- monoclinic Ba5C2F2 [C2/m, no. 12]: r2SCAN meta-GGA mass density 3.82 g cm⁻³, cohesive energy per atom 4.44 eV per atom, electronic density of states at the Fermi level N(EF) 0.41 per eV per atom
- tetragonal Al4Fe2NiPd [P4/mmm, no. 123]: r²SCAN+rVV10 mass density 6.33 g cm⁻³, cohesive energy per atom 4.77 eV per atom, electronic density of states at the Fermi level N(EF) 0.30 per eV per atom
- tetragonal Ca2SiSnTe6 [I-42m, no. 121]: r2SCAN meta-GGA formation energy from the elements -0.72 eV per atom
- tetragonal F2K2MgMn2P2 [I4/mmm, no. 139]: r²SCANh energy gap at the r²SCANh level 2.02 eV, difference between the direct and fundamental band gaps (r2SCANh) 0.00 eV
- monoclinic AsSbSn3 [P21/m, no. 11]: r²SCAN+rVV10 formation energy from the elements -0.02 eV per atom
- orthorhombic C2Fe2Y [Fddd, no. 70]: r2SCAN meta-GGA mass density 6.74 g cm⁻³, decomposition energy (negative if stable) 125 meV per atom, electronic density of states at the Fermi level N(EF) 0.61 per eV per atom
- tetragonal B2FeMn2 [P4/mbm, no. 127], double counting: fixed, bands: pbesol, kelvin: 600: PBEsol+DMFT at 600 K with a fixed double counting percentage of magnetic-ion-derived states at the poorer edge of the DMFT gap Eg, reported as 0 if Eg is zero or set by a wide band 0.00 %
- CuMgGe3N5 [Cmcm]: r2SCAN meta-GGA magnetic moment 0.00 μB/atom
- La3V6Ge5 [P2/m]: r2SCAN meta-GGA formation energy from the elements -0.57 eV per atom
- cubic KO3W [Pm-3m, no. 221]: r2SCAN meta-GGA G-modulus 137 GPa, Young's modulus 343 GPa
- triclinic Al3CuTe5 [P1, no. 1]: derived from r²SCAN and from the RPA on formation and cohesion (on r²SCAN's orbitals) RPA–DFT formation energy discrepancy 0.08 eV per atom
- hexagonal NNb [P-62m, no. 189]: DFT (PBEsol) G-modulus 177.2 GPa, Young's modulus 446 GPa; vs observed: NNb (hexagonal epsilon-NNb, P63/mmc): shear modulus 200.5 GPa (ceramic, 300 K, ultrasonic interferometry); NNb (hexagonal): Young's modulus 480 GPa
- ScFeCo [Imma]: r2SCAN meta-GGA mass density 6.20 g cm⁻³, decomposition energy (negative if stable) -4 meV per atom, cohesive energy per atom 4.75 eV per atom, electronic density of states at the Fermi level N(EF) 0.50 per eV per atom
- rhombohedral CoHO2 [R3m, no. 160]: r²SCAN+rVV10 mass density 5.02 g cm⁻³, decomposition energy (negative if stable) 12 meV per atom, cohesive energy per atom 4.55 eV per atom; vs observed: CoHO2 (heterogenite, R-3m): density 4.931 g/cm³ (calculated from X-ray cell)
- cubic MnMo3 [Pm-3n, no. 223]: r2SCAN meta-GGA G-modulus 113 GPa, Young's modulus 289 GPa
- rhombohedral Ni9SiTi2 [R-3m, no. 166]: r2SCAN meta-GGA mean atomic volume 11.1 Å³/atom
- Mn6UO12 [P-1]: r2SCAN meta-GGA maximum local moment m_max 3.25 Bohr magnetons, magnetization 0.43 T, magnetic energy difference ΔE = E_other − EFM (lowest-energy other order) -17 meV per magnetic atom
- tetragonal FeGe [P4/mmm, no. 123]: r2SCAN meta-GGA calculated bandgap 0.00 eV; vs observed: FeGe (hexagonal kagome (CoSn type), P6/mmm): band gap 0 eV (metallic, no gap)
- LiGaS2 [Pca21]: r²SCANh magnetic moment 0.00 μB/atom
- triclinic AgGaO5Si [P1, no. 1]: r2SCAN meta-GGA mean atomic volume 16.3 Å³/atom
- Ga2MoSe6 [P1]: r²SCAN+rVV10 formation energy from the elements -0.58 eV per atom
- delafossite CuTaN2 [R-3m]: r2SCAN meta-GGA calculated minimum vertical gap between the valence and conduction bands 0.99 eV
- triclinic Cu4O4Zr [P-1, no. 2]: r2SCAN meta-GGA formation energy from the elements -1.53 eV per atom
- tetragonal Al15CrTi16 [P4/mmm, no. 123]: r2SCAN meta-GGA maximum local moment m_max 3.00 Bohr magnetons, magnetization 0.09 T, absolute spin polarisation at the Fermi level 16 %, magnetic energy difference ΔE = E_other − EFM (lowest-energy other order) -39 meV per magnetic atom